YScInN$_3$ (P3m1) was studied in mBJ, where its calculated widest gap near the Fermi level equals 2.045 eV and its calculated gap between filled and empty levels equals 2.045 eV.

The (10-10) face of CsInI₂ (P-3m1) (17.9 Å slab) was studied in GGA-PBEsol (remark: doubtful: it includes the strain energy of another functional's geometry), where its surface energy equals 0.08 J/m².

InBi$_2$GaO$_6$ (R3) was studied in SevenNet-0 (machine-learned potential), where its volume equals 13.8 Å³ per atom.

A (100)-oriented surface of HfCoNiSi$_2$ (I$\bar{4}$m2) (5.6 Å film) was studied in GGA-PBE, where its work function equals 4.57 eV.

Within GGA-PBE, Mg substituting for Co in Li2Co3NbO8 (R-3m) (1 in 6) is found to have a lattice constant a of 5.839 Å, a lattice constant c of 14.25 Å, a mean distance from the doped site to its 6 nearest neighbours of 2.073 Å and a change in volume per atom of 2.087 %.

Within GGA-PBE, a neutral V$_\text{Cd}$ center (next to 1 Se and 3 Te) in Cd$_3$SeTe$_2$ (P3m1) (24-atom cell) is found to have a mean outward shift of the defect site's first shell of neighbours of -0.212 Å and a largest shift of a host atom of 0.213 Å.

A neutral V$_\text{O}$ center (site 2 of 4) in SnSiO$_4$ (Pc) (24-atom cell) was studied in LDA, where its calculated widest gap near the Fermi level equals 2.244 eV and its calculated gap between filled and empty levels equals 2.244 eV.

As measured, Mg0.5Zn0.5O (alloy) has a band gap of 4.5 eV (film, metastable solid solution). A (010)-oriented surface of MgZnO$_2$ (Cm) (4.9 Å film) was studied in HSE06@PBE, where its calculated band gap equals 3.87 eV.

As measured, the (110) surface of GaAs (F-43m) has a surface energy of 0.86 J/m² (zinc-blende, (110) face). Within GGA-PBEsol, a (110)-oriented surface of zinc blende gallium arsenide (8.0 Å film) is found to have a surface energy of 0.68 J/m².

BaGa$_4$Sn (P3m1) was studied in SevenNet-0 (machine-learned potential), where its bulk modulus equals 34 GPa.

Within GGA-PBE, a (010)-oriented surface of magnesium silicon phosphide (Pna2$_1$) (4.0 Å film) is found to have an electron affinity of 4.23 eV.

Within GGA-PBE, a (10$\bar{1}$0)-oriented surface of InGaBiI (P6$_3$mc) (13.2 Å film) is found to have an electron affinity of 4.52 eV.

As measured, AlN (P63mc) has an electron affinity of 1.9 eV. Within RPBE, a (10$\bar{1}$0)-oriented surface of wurtzite aluminum nitride (5.4 Å film) is found to have an electron affinity of 2.94 eV.

A Ga$_\text{Pb}$ center in PbSi$_3$C$_4$ (P3m1) (1 in 4) was studied in PET-MAD-S 1.6 (machine-learned potential), where its substitution energy equals -3.33 eV.

Within GGA-PBE, Sc$_2$Al$_5$InO$_{12}$ (R3) is found to have a mean electron effective mass of 0.53 electron masses.

Within GGA-PBE, trigonal yttrium oxysulfide is found to have a formation energy of -3.22 eV per atom.

Within MACE-MPA-0 (machine-learned potential), a (100)-oriented surface of HZO (Cmmm) (6.8 Å film) is found to have a surface energy of 0.66 J/m².

A (11$\bar{2}$0)-oriented surface of Al$_4$N$_3$P (P3m1) (4.9 Å film) was studied in LDA, where its surface energy equals 1.61 J/m².

A neutral V$_\text{Ta}$ center (site 1 of 4) in Ta$_5$NbN$_6$ (Cm) (24-atom cell, from the pure elements) was studied in GGA-PBE, where its formation energy equals 4.80 eV.

Within GGA-PBEsol, MoOSe (P213) (remark: doubtful: the average over energy may be far from the value at the Fermi level itself, and can even change the other way) is found to have a density of states within about 0.4 eV of the Fermi level of 0.858 states/eV per atom.

Within PET-OMat-S (machine-learned potential), In$_2$Ga$_2$PSb$_3$ (Pmm2) is found to have a volume of 30.6 Å³ per atom.

Within r²SCAN, a 2D slab of germanium phosphide is found to have an ionization potential of 5.91 eV.

A neutral V$_\text{Ta}$ center in Li$_2$TaSbO$_6$ (R$\bar{3}$) (40-atom cell) was studied in WC, where its net spin moment of the cell equals 5 μB and its largest spin moment on one atom equals 0.497 μB.

A (010)-oriented surface of orthorhombic indium monosulfide (Pnnm) (5.3 Å film) was studied in HSE (remark: doubtful: the k-mesh, or the interpolation on it, may be too coarse), where its work function equals 4.69 eV.

The (001) surface of HfTiO4 (P2/c) (10.3 Å film) was studied in RPBE (remark: doubtful: it includes the strain energy of another functional's geometry), where its surface energy equals 0.87 J/m².

Experimentally, Al0.25Ga0.75N (alloy, amorphous) has an optical gap of 4.1 eV (film, from transmission cutoff near 300 nm, UV-visible transmission). Within PBE0@PBE, the (11-20) surface of Ga3AlN4 (P3m1) (7.9 Å film) is found to have a calculated band gap of 3.93 eV.

Within GGA-PBE, a (0001)-oriented surface of hexagonal chromium disilicide (12.7 Å film) (remark: doubtful) is found to have a surface energy of 1.89 J/m².

In the lab, BAs (F-43m) shows a volume of 13.63 Å³/atom (diffraction). cubic BAs (F-43m) was studied in GGA-PBE, where its volume equals 14.0 Å³ per atom.

Ga$_4$N$_3$As (Pmm2) was studied in GFN1-xTB (tight binding), where its volume equals 15.2 Å³ per atom.

Within PBE+D3(BJ), a neutral Si vacancy (site 2 of 2) in α-Si3N4 (P31c) (28-atom cell) (remark: doubtful: the cell, or its vacuum, may be too small for this result) is found to have a net spin moment of the cell of 0.000 μB and a largest spin moment on one atom of 0.000 μB.

Experiment gives bulk PbSe (rocksalt, Fm-3m) a smallest direct gap of 0.29 eV (300 K). Within GGA-PBE, a (110)-oriented surface of B1 lead selenide (8.7 Å film) is found to have a calculated smallest direct gap of 1.081 eV.

A slab model of the (100) surface of gallium antimonide (about 11 Å thick, with As for the outermost Sb) was studied in r²SCAN, where its work function equals 4.80 eV.